DFT results

Formula, Space group, Case, Method, Result, experiment
HgZnSeTe, R3m, -, DFT-PBE, unit cell dimension a 4.374 Å; unit-cell parameter c 21.73 Å; crystal density 6.540 g/cm^3; avg. NN distance rNN 2.643 Å, -
GePb5, "I-4m2, tetragonal", under an applied pressure of 1 GPa, DFT-PBEsol, unit cell dimension a 4.666 Å; unit-cell parameter c 20.27 Å; crystal density 8.343 g/cm^3; avg. NN distance rNN 2.851 Å; average distance from the Pb site to its 4 nearest neighbors 2.907 Å, -
TiNb3Co8, "P-4m2, tetragonal", -, DFT-PBEsol, unit cell dimension a 4.676 Å; unit-cell parameter c 6.612 Å; crystal density 9.165 g/cm^3; avg. NN distance rNN 2.459 Å, -
wolframite-type ScNbO4, "P2/c, monoclinic", (001)-plane biaxial strain: +1%, DFT-r2SCAN, unit cell dimension a 4.876 Å; lattice constant b 5.751 Å; unit-cell parameter c 5.057 Å; crystal density 4.727 g/cm^3; avg. NN distance rNN 1.946 Å; minimum first-shell coordination distance d_min of O 1.886 Å, -
PtNiTe2, "R3m, rhombohedral", (0001)-plane biaxial strain: +0.5%, PBE+D3(BJ), unit cell dimension a 3.898 Å; unit-cell parameter c 18.84 Å; crystal density 10.23 g/cm^3; avg. NN distance rNN 2.544 Å; minimum first-shell coordination distance d_min of Te 2.483 Å; maximum first-shell Te–neighbour separation r_max 2.614 Å, -
TaSnSe4, -, freestanding sheet, DFT-PBEsol, unit cell dimension a 3.589 Å; lattice constant b 12.93 Å; avg. NN distance rNN 2.623 Å; distance between the outermost atomic planes 3.451 Å, -
MgHgZn2S4, "P3m1, trigonal", -, DFT-PBE, unit cell dimension a 3.982 Å; unit-cell parameter c 13.11 Å; crystal density 4.462 g/cm^3; avg. NN distance rNN 2.404 Å; minimum first-shell coordination distance d_min of Hg 2.545 Å; maximum first-shell Hg–neighbour separation r_max 2.562 Å, -
PtPd3Ge2Si2, Pm, -, DFT-r2SCAN, unit cell dimension a 5.673 Å; lattice constant b 3.569 Å; unit-cell parameter c 6.152 Å; crystal density 9.541 g/cm^3; avg. NN distance rNN 2.450 Å; lattice parameter β (conventional cell) 90.19 °, -
GaBP2, "R3m, rhombohedral", (0001)-plane biaxial strain: -1%, DFT-PBE, unit cell dimension a 3.510 Å; unit-cell parameter c 17.79 Å; crystal density 3.739 g/cm^3; avg. NN distance rNN 2.076 Å; minimum first-shell coordination distance d_min of Ga 2.258 Å; maximum first-shell Ga–neighbour separation r_max 2.358 Å, -
Hf2ZrNbN4, Cmmm, -1.5% uniaxial strain along [001], DFT-r2SCAN, unit cell dimension a 6.421 Å; lattice constant b 9.047 Å; unit-cell parameter c 3.143 Å; crystal density 10.86 g/cm^3; avg. NN distance rNN 2.246 Å; minimum first-shell coordination distance d_min of N 2.246 Å, -
Ba2NiSbO6, Fm-3m, -, PBE+U, unit cell dimension a 8.253 Å, -
Hf2CN, "P4/mmm, tetragonal", (001)-plane biaxial strain: -0.8%, DFT-PBEsol, unit cell dimension a 3.191 Å; unit-cell parameter c 4.560 Å; crystal density 13.70 g/cm^3; avg. NN distance rNN 2.256 Å; minimum first-shell coordination distance d_min of N 2.256 Å; maximum first-shell N–neighbour separation r_max 2.280 Å, -
delafossite PdCoO2, -, -, DFT-PBE, unit cell dimension a 2.861 Å; unit-cell parameter c 17.85 Å; crystal density 7.769 g/cm^3; avg. NN distance rNN 1.937 Å; minimum first-shell coordination distance d_min of Pd 2.012 Å; maximum first-shell Pd–neighbour separation r_max 2.012 Å, "a = 2.83, c = 17.73 Å (3R delafossite, 300 K)"
TaNbMoP3, "Amm2, orthorhombic", +2% uniaxial strain parallel to [100], DFT-r2SCAN, unit cell dimension a 6.661 Å; lattice constant b 3.270 Å; unit-cell parameter c 17.04 Å; crystal density 8.280 g/cm^3; avg. NN distance rNN 2.503 Å; minimum first-shell coordination distance d_min of Nb 2.534 Å, -
Bi4S3Te3, "Cm, monoclinic", -, PBE+D3(BJ), unit cell dimension a 19.41 Å; lattice constant b 4.195 Å; unit-cell parameter c 7.248 Å; crystal density 7.461 g/cm^3; avg. NN distance rNN 2.926 Å; lattice parameter β (conventional cell) 97.28 °, -
Y3ErNi4Sb4, "P-43m, cubic", -, DFT-PBEsol, unit cell dimension a 6.270 Å; crystal density 7.787 g/cm^3; avg. NN distance rNN 2.715 Å, -